DFT results

r²SCANh run on TlMg24Cd7PS31 (R3m) finished: V/N = 23.4 Å3/atom
r²SCAN+rVV10 run on SrCa2Sn2O7 (Cmc21) finished: V/N = 13.3 Å3/atom
DFT (r2SCAN) run on La2O3 (P63mc), no spin finished: V/N = 16.7 Å3/atom [measured: La2O3 (Ia-3): volume 18.62 Å³/atom (diffraction)]
r²SCAN+rVV10 run on Ta7TeS13 (R3) finished: V/N = 20.4 Å3/atom
DFT (PBEsol) run on YBO3 (R-3c) finished: V/N = 11.7 Å3/atom [measured: YBO3 (Cmcm): volume 10.89 Å³/atom (diffraction)]
DFT (r2SCAN) run on TiAu3 (I4/mmm) finished: V/N = 17.0 Å3/atom
r²SCAN+rVV10 run on metamunirite (NaVO3) finished: V/N = 13.3 Å3/atom [measured: volume 13.85 Å³/atom (diffraction)]
DFT (r2SCAN) run on ScGa6 (P4/nbm) finished: V/N = 18.0 Å3/atom